Computed values

DFT (PBE) predicts that Cu2MnSnSe4 (copper manganese tin selenide) (No. 42) has a magnetization M of 0.60 μ_B/atom.

PET-OMat-S (machine-learned potential) predicts that Mo3Ir (Pm-3n) (-1.5% biaxial strain in the (110) plane) has a volume of 15.3 Å³ per atom.

PBE0@PBE predicts that Ge2SSe (Pmn21) (-0.8% biaxial strain in the (010) plane) has a theoretical min. direct gap of 2.244 eV. Measurements on unstrained Ge2SSe (alloy, Pnma) find a smallest direct gap of 1.38 eV (polarised absorption and photoreflectance).

PBE+D3 gives PbGeC2 (P-4m2) (+1% uniaxial strain along [110]) an E_strain of 0.813 meV atom⁻¹ and an applied uniaxial stress (σ > 0 for tension) of 1.748 GPa.

DFT (PBEsol) gives Ge2Si3C3Sn2 (R3m) (+1% biaxial strain in the (0001) plane) an E_strain of 2.401 meV atom⁻¹ and an average in-plane stress (σxx + σyy)/2 (tensile > 0) of 2.306 GPa.

DFT (PBEsol) predicts that magnesium copper oxide (Mg3CuO4) (No. 221) (+1% isotropic strain within the (001) plane) has a density of states within about 0.2 eV of the Fermi energy of 0.173 states/eV per atom, an E_strain of 1.553 meV atom⁻¹ and an average in-plane stress (σxx + σyy)/2 (tensile > 0) of 3.040 GPa.

SevenNet-l3i5 (machine-learned potential) predicts that Ge2In6O9Pt (No. 225) has a volume of 14.9 Å³ per atom. When it is measured, the volume is 14.14 Å³/atom (293 K, diffraction).

HSE03 predicts that B2O6ScY (No. 148) (+3% biaxial strain in (0001), no Poisson relaxation) has a theoretical band-gap energy of 5.94 eV.

GW (G₀W₀@PBEsol) predicts that HgTe (P3221) has a theoretical band-gap energy of 1.09 eV. In the lab, HgTe (zincblende, F-43m) shows a band gap of 0.0 eV (298 K, zero-gap, direct).

DFT (PBE) predicts that scandium gallium phosphide (Sc2GaP3) (No. 187) (remark: doubtful: it includes the strain energy of another functional's geometry) has an E_form of -0.81 eV per atom.

DFT (PBEsol) gives iron cobalt boride (FeCo3B4) (No. 6) a density ρ of 7.538 g cm⁻³, a mean distance to the closest neighbouring atom of 1.957 Å, a lattice parameter a of 3.861 Å, a b lattice parameter of 3.035 Å, a c-axis length of 5.509 Å and a ∠(a, c) of the conventional cell of 109.7 degrees.

DFT-LDA gives NaYZr2O6 (Amm2) a theoretical band-gap energy of 3.18 eV.